Simulation summary

Crystal	Symmetry	Case	Theory	Remark	Mean atomic volume [Å³ per atom]	experiment
CrNb5	P4/mmm, tetragonal	-	r2SCAN+rVV10	-	17	-
InRb2S4Sc	P-3m1, trigonal	-	LDA	-	23	-
NaBiS2 (sodium bismuth disulfide)	R3m, rhombohedral	-	HSE06	-	24	-
AgBaCu	P-6m2, hexagonal	-	BLYP	-	29	-
NaSr2InI2Br4	P1	at 0.5 GPa	BEEF-vdW	-	40	-
1T-MnSe2	P-3m1	-	optB86b-vdW	-	20	MnSe2 (Pa-3): volume 22.02 Å³/atom (diffraction)
Al2BiSbTe4	P2/m, monoclinic	at 2 GPa	PBEsol	-	26	-
N (elemental nitrogen)	C2/c, monoclinic	at 4 GPa	rVV10	-	14	-
Ga3Al3Te2SeS3	P31m	-	optB88-vdW	-	26	-
C2MoV2	R-3m, rhombohedral	-	r2SCAN	-	11	-
TaVTi4Ga2	I4/mmm	-	r2SCAN	-	16	-
InIrLi2	F-43m, cubic	-	rSCAN	-	15	InIrLi2 (Fm-3m): volume 17.01 Å³/atom (diffraction)
CdHgS4Se2Zn4	Cm, monoclinic	-	r2SCAN	-	22	-
Fe3Y2Zn	R-3m, rhombohedral	-	rVV10	-	17	-
BaSnO3 (barium metastannate)	C2/m, monoclinic	-	r2SCAN+rVV10	-	16	BaSnO3 (Pm-3m): volume 13.87 Å³/atom (diffraction)
ordered La2Cr2Se0.5S0.5	C2/m, monoclinic	-	PBEsol	not the ground state; doubtful	22	-
LiCuZn2	P63/mmc	-	PET-MAD-S 1.6 (machine-learned potential)	-	14	-
chalcopyrite copper indium ditelluride	-	-2% uniaxial strain along [100]	r2SCAN+SOC	-	30	unstrained CuInTe2 (I-42d): volume 29.33 Å³/atom (diffraction)
CsCdP	P63/mmc	-	vdW-DF3-opt1	-	32	-
BiSSbTe2	P2/m, monoclinic	-	PET-OMat-S+D3(BJ) (machine-learned potential)	-	30	-
ordered Ge2.5Si0.5N4	F-43m, cubic	+0.75% biaxial strain in the (111) plane	r2SCAN	-	10	-
Ti3Pt2Al	P4/mmm	-	PET-OMat-S (machine-learned potential)	-	16	-
AlGaO4Zn	Imma, orthorhombic	-	r2SCAN	-	10	-
ZnHg3SSeTe2	Cm	-	Stillinger-Weber (force field)	-	29	-